[PBEsol] tetragonal HfSe₄Ti (space group #115), under 4 GPa pressure: unit-cell edge length a = 4.427 Å, c-axis length = 6.405 Å, ρ = 7.174 g/cm^3, avg. NN distance rNN = 2.579 Å, minimum first-shell coordination distance d_min of Se = 2.551 Å, longest Se bond length in the first coordination shell = 3.312 Å
[PBE] tetragonal As₂CuY (space group #129): unit-cell edge length a = 3.917 Å, c-axis length = 9.884 Å, ρ = 6.620 g/cm^3, avg. NN distance rNN = 2.690 Å [measured: a = 3.888, c = 9.881 Å (293 K, diffraction)]